RbB3O5 (P212121): theory against experiment

### Volume
| source | value | notes |
|---|---|---|
| DFT-r2SCAN | 12.49 Å³/atom | calculated |
| r²SCAN+rVV10 | 11.97 Å³/atom | calculated |
| lab | 12.39 Å³/atom | diffraction |
| lab | 12.75 Å³/atom | diffraction |